Simulation summary

Within WC, FePdCo2 (#139) ((001) in-plane biaxial strain of +2.4%) is found to have a DOS within ~0.2 eV of EF of 1.069 states/eV per atom, a ⟨vF⟩ of 3.045 10⁵ m/s, a near-EF spin polarization of -71.81 % and a largest on-site spin moment of 2.800 μ_B. Within rSCAN, PtCu3Al8 (#21) ((001) in-plane biaxial strain of +1.5%) is found to have a DOS within ~0.4 eV of EF of 0.374 states/eV per atom. rocksalt lead(II) selenide (#225) (-0.8% [110] uniaxial strain) was studied in PET-MAD-S 1.6 (machine-learned potential) (remark: without LO-TO splitting), where its highest optical phonon frequency at Γ equals 50 cm^-1. In the lab, unstrained PbSe (Fm-3m) shows a zone-centre TO phonon of 5.4 meV (far-infrared reflection). Within PW91, cubic strontium zirconium oxide (#221) (at 7.5 GPa) is found to have an average volume per atom of 13.8 Å³ per atom. Measurements on SrZrO3 (Pnma) at ambient pressure find a volume of 13.79 Å³/atom (diffraction). Within SevenNet-l3i5 (machine-learned potential), Li3AuH4O4 (#8) is found to have a B0 of 42 GPa. InGaAs2 (P3m1) was studied in LDA, where its crystallographic density Dx equals 5.598 g/cm³, its mean nearest-neighbour distance equals 2.486 angstrom, its length of lattice vector a equals 4.119 angstrom, its lattice constant c equals 20.25 angstrom and its As-site bond length averaged over the 4 nearest neighbours equals 2.527 angstrom. Within PBEsol, lead zirconate titanate 50/50 (#99) is found to have an average volume per atom of 13.4 Å³ per atom. Cu2Bi (#194) (at 6 GPa) was studied in MS2, where its average volume per atom equals 16.2 Å³ per atom. Within SevenNet-0 (machine-learned potential), RuCo3Si8 (#166) is found to have a B0 of 162 GPa. InGa3Se2S2 (P3m1) (+2% uniaxial strain along [11-20]) was studied in optB88-vdW, where its mh* (harmonic average over directions) equals 0.242 m_e. Within non-SCC DFTB (tight binding), Si5C3 (#8) (shear strain of +2.25% between the [001] and [010] directions) is found to have a strain energy of 1.815 meV per atom and a shear stress component of 1.405 GPa. Within PW91, NiSe (P63/mmc) (on the lattice of NiS) is found to have a calculated energy band gap of 0.00 eV.